| Compound | Space group | System | Functional | Remark | Result | expt. |
|---|---|---|---|---|---|---|
| CoOsF6 (cobalt osmium fluoride) | No. 148 | - | DFT (PBEsol) | - | K0 17 GPa | - |
| HfNbNiSi2 (hafnium niobium nickel silicide) | No. 12 | (010) facet, 3.8 Å film | HSE06 hybrid DFT | - | calculated band gap Eg 0.00 eV | - |
| intermetallic Ta4MoCr | No. 123 | - | PET-OMat-S (machine-learned potential) | - | Hill-averaged shear modulus GH 52.64 GPa; VRH-averaged elastic modulus E 145.5 GPa; C11 322.1 GPa; C12 148.7 GPa; C13 152.2 GPa; C33 306.7 GPa | - |
| Ti4GeC2Bi | P-6m2 | (11-20) surface, 4.7 Å film | r²SCAN+SOC | - | vacuum work function 3.76 eV | - |
| Y2VO5 (yttrium vanadium oxide) | No. 15 | antimony replacing vanadium (Sb_V), 1 in 4 | r²SCAN+rVV10 | - | net spin magnetisation per cell 2 μ_B; maximum local spin moment 0.770 μ_B | - |
| ScNi2Sb | P63/mmc | (11-20) surface, 10.5 Å film | HSE06 hybrid DFT | - | vacuum work function 4.21 eV | - |
| InSbS2Se | P21/m | sheet, 2 layers | PBEsol+D3 | - | E_vac − E_VBM 5.50 eV | - |
| perovskite GdVO3 | - | - | PET-OMat-S (machine-learned potential) | not the ground state; without LO-TO splitting | highest phonon wavenumber at q = 0 (without LO–TO splitting) 655 cm-1 | - |
| Pb5Sn3S4Se4 | Pmm2 | In substituting for Sn (site 3 of 3), 1 in 6 | MACE-MPA-0 (machine-learned potential) | - | energy of substitution 0.05 eV | - |
| Bi2OS2 | No. 12 | two-dimensional (2D) nanosheet, 2 layers | HSE06+D3 | - | calculated min. direct gap 2.564 eV | bulk Bi2OS2 (tetragonal layered, CeOBiS2 type, P4/nmm): band gap = 0.99 eV (powder, diffuse reflectance) |
| Ge2Sb2Se5 | No. 164 | - | r²SCAN+rVV10 | - | E_form -0.23 eV per atom | - |
| intermetallic Zr2PtPdAl2 | No. 187 | silver replacing palladium (Ag_Pd), 1 in 6 | r2SCAN meta-GGA | doubtful: the cells may differ in a second way, such as a distortion that only some of them made, so their differences needn't come from the stated change | average DOS within approximately ±0.4 eV of the Fermi level 0.636 states/eV per atom | - |
| Lu4Te3S2O2 | No. 5 | - | DFT (PBEsol) | doubtful: the cell and its end members may not have kept one structure | energy of mixing ΔE_mix (reference states: Lu4Te3S4 and Lu4Te3O4, both in space group C2/m) 127.7 meV atom⁻¹ | - |
| intermetallic InBi | No. 129 | zirconium replacing indium (Zr_In), 1 in 16 | DFT-LDA | doubtful: it includes the strain energy of another functional's geometry | energy of substitution 0.19 eV | - |
| intermetallic MgY2Rh | No. 123 | calcium replacing magnesium (Ca_Mg), 1 in 8 | HSE06 hybrid DFT | - | energy of substitution 0.88 eV | - |
| VW2B2 (vanadium tungsten boride) | No. 127 | tin replacing vanadium (Sn_V), 1 in 6 | DFT (PBEsol) | - | energy of substitution 4.15 eV | - |
| (001)-oriented intermetallic Au8CuIn2 surface | No. 71 | 11.8 Å film | r2SCAN meta-GGA | - | specific surface energy 0.85 J/m² | - |
| SrTaF7 (strontium tantalum fluoride) | No. 11 | (010) facet, 14.4 Å film | HSE06 hybrid DFT | - | mean distance to the closest neighbouring atom 2.010 Å; film thickness (nucleus to nucleus) 14.47 Å; minimum distance between any two atoms 1.853 Å | - |
| (001)-oriented intermetallic Mg6Pd5Sn surface | No. 71 | 13.3 Å film | DFT (PBEsol) | doubtful | average DOS within approximately ±0.2 eV of the Fermi level 0.364 states/eV per atom | - |
| CeTiGe (cerium titanium germanide) | No. 139 | - | PBEsol+SOC | - | magnetic moment 0.33 Bohr magnetons per atom | - |
| intermetallic MnPt14Pd | No. 123 | neutral platinum vacancy (V_Pt) (site 3 of 5), 32-atom cell, from the pure elements | PET-OMat-S (machine-learned potential) | - | energy of formation 1.09 eV | - |
| Rh6CoPt2 | - | (100) film, about 11 Å thick (on the ordered crystal's own axes), with Ru for the outermost Rh | r2SCAN meta-GGA | - | average DOS within approximately ±0.2 eV of the Fermi level 1.205 states/eV per atom; spin polarization P close to the Fermi level 5.92 %; maximum local spin moment 2.269 μ_B | - |
| TiPt4Se10 (titanium platinum selenide) | No. 164 | aluminum replacing platinum (Al_Pt) (site 1 of 2), 1 in 12 | r²SCAN+D3(BJ) | - | energy of substitution -1.22 eV | - |
| Zr4Ti3SnO16 (zirconium titanium tin oxide) | No. 25 | - | rigid-ion Morse (force field) | doubtful: the cell and its end members may not have kept one structure | energy of mixing ΔE_mix (reference states: ZrTiO4 and ZrSnO4, both in space group Pmma) 4.031 meV atom⁻¹ | - |
| BaCuAs | P63/mmc | neutral F interstitial, 24-atom cell, from the pure elements | r²SCAN+SOC | - | energy of formation -3.97 eV | - |
| (100)-oriented intermetallic Pt3Cu4 surface | No. 139 | 5.5 Å film | DFT (PBEsol) | - | vacuum work function 5.53 eV | - |
| Sc4AsSe3 | No. 139 | antimony replacing arsenic (Sb_As), 1 in 4 | DFT (PBEsol) | - | energy of substitution 1.23 eV | - |
| intermetallic TaNbW6 | No. 65 | neutral tungsten vacancy (V_W) (site 1 of 3), 32-atom cell | r2SCAN meta-GGA | - | average DOS within approximately ±0.4 eV of the Fermi level 0.502 states/eV per atom | - |
| (101)-oriented Zr6C2N surface | No. 136 | 9.5 Å film | HSE06 hybrid DFT | - | average DOS within approximately ±0.2 eV of the Fermi level 0.448 states/eV per atom | - |
| SrPb2V2O8 (strontium lead vanadium oxide) | No. 166 | - | r2SCAN meta-GGA | - | conduction-band effective mass 1.17 m_0 | - |
| ScPb2BiO6 (scandium lead bismuth oxide) | No. 14 | - | r2SCAN meta-GGA | - | reciprocal of the direction-averaged inverse hole effective mass 2.480 m_0 | - |
| (11-20)-oriented Hf2PSe surface | No. 160 | 7.2 Å film | r2SCAN meta-GGA | - | mean distance to the closest neighbouring atom 2.505 Å; film thickness (nucleus to nucleus) 5.968 Å; minimum distance between any two atoms 2.411 Å | - |